compound; symmetry; system; functional; remark; result; experiment
LaHgAsO; P4/nmm; -; HSE06 hybrid DFT; -; lowest optical phonon frequency at Γ (imaginary shown as negative) 33.95 cm⁻¹; -
Zr4AuInN2; P-6m2; -; DFT (PBEsol); -; "stiffness matrix element C33 271.7 GPa; stiffness matrix element C44 64.85 GPa; ν (Hill average) 0.302; v_L (polycrystal) 5.356 km/s; transverse elastic wave velocity in the polycrystal 2.851 km/s; θ_D from the mean sound velocity 371.9 K"; -
YClBr2; C2/m; +0.75% biaxial strain in the (001) plane; DD-r²SCANH; -; calculated band-gap energy 7.03 eV; -
Mg2SiO4; Fd-3m; +3% (110) biaxial strain; HSE06 hybrid DFT; -; calculated band-gap energy 6.25 eV; unstrained Mg2SiO4 (forsterite, Pnma): band gap = 7.8 eV
Cd2ZnSe2Te; P3m1; -; DFT (PBEsol); -; formation energy -0.51 eV atom⁻¹; -
SiGe; Pmma; +4.5% biaxial strain in the (010) plane; HSE06 hybrid DFT; -; calculated minimum direct band gap 0.799 eV; -
bcc Mo; -; uniaxial strain ε = +1% along [110]; revTPSS; -; "density of states within about 0.2 eV of the Fermi energy 0.612 states/eV per atom; mean carrier speed at the Fermi energy 7.982 10⁵ m/s; ħω_p (directional average) 8.536 eV; direction-averaged ρλ 6.199 10⁻¹⁶ Ω m²"; "Mo (Im-3m): product of resistivity and mean free path = 7.7 10⁻¹⁶ Ω m² (film, 295 K, by Fuchs' model, Fuchs-Sondheimer fit of resistivity against thickness); unstrained Mo (Im-3m): plasma energy = 7.46 eV (Drude fit by eye to infrared optical constants)"
Hf3Fe2Ni; P4/mmm; -; HISS; -; density of states within about 0.4 eV of the Fermi energy 0.396 states/eV per atom; -
YInGa; P3m1; -; DFT (PBEsol); -; "ρ 6.861 g/cm³; average nearest-neighbour interatomic distance 2.812 Å; lattice parameter along the a axis 4.600 Å; c-axis lattice parameter 3.611 Å; average of the 12 shortest interatomic distances from the Y site 3.215 Å"; -
Sc4GeSe2O; P2/m; -; MACE-MPA-0 (machine-learned potential); -; "G_VRH 53.17 GPa; modulus of elasticity (Hill average) 131.4 GPa; ν (Hill average) 0.236; v_L (polycrystal) 5.642 km/s; transverse elastic wave velocity in the polycrystal 3.317 km/s; θ_D from the mean sound velocity 415.2 K"; -
MgLaSn; I4/mmm; -; SevenNet-l3i5 (machine-learned potential); without LO-TO splitting; highest Γ-point phonon frequency 194 cm⁻¹; -
Mg2Pd2Al; Immm; uniaxial strain ε = +1.5% along [001]; DFT (PBEsol); -; lowest optical phonon frequency at Γ (imaginary shown as negative) 85.42 cm⁻¹; -